Task: estimate the DFT-HSE06 result for La₂NiAl₄Ge₂(101) in I4/mmm (t_film = 8.3 Å).
Answer: vacuum work function 3.43 eV

Task: estimate the DFT-PBEsol result for a Mo_{Ta} center in CaTaNO₂ in I4/mcm (1 of 8 replaced) (remark: doubtful: the cell isn't fully relaxed).
Answer: calculated widest band gap in the vicinity of the Fermi level 0.417 eV and calculated HOMO-LUMO gap 0.000 eV
Experimentally, undoped CaTaNO2 (alloy, Pnma) has a band gap of 2.6 eV.

Task: estimate the DFT-PBEsol result for Ta₂Pd in P4/nmm.
Answer: heat of formation -0.26 eV atom⁻¹

Q: What does DFT-HSE06 give for a Bi_{Sn} center in MgTl₂SnS₄ in I4̄2m (1 of 4 replaced)?
A: The calculated widest band gap in the vicinity of the Fermi level is 0.723 eV, the calculated HOMO-LUMO gap is 0.723 eV, the net spin magnetization integrated over the cell is 1 μ_B and the maximum local spin moment is 0.178 μ_B.

Q: What does r²SCAN+rVV10 give for NaRhF₆(001) in Fm3̄m (t_film = 8.3 Å)?
A: The E_vac − E_VBM is 8.02 eV.

Task: estimate the DFT-r2SCAN result for a neutral Hᵢ center in K₃Cu₂O₄ in Cmcm (supercell size: 36 atoms).
Answer: net spin magnetization integrated over the cell 3 μ_B and maximum local spin moment 0.567 μ_B

Task: estimate the DFT-HSE06 result for YNiCuSi2 in I-4m2.
Answer: calculated band gap 0.00 eV

Q: What does optPBE-vdW give for Pd₂Ga₂Al(101̄0) in P3̄m1 (t_film = 11.0 Å) (remark: doubtful: it includes the strain energy of another functional's geometry)?
A: The γ_surf is 1.35 J m-2.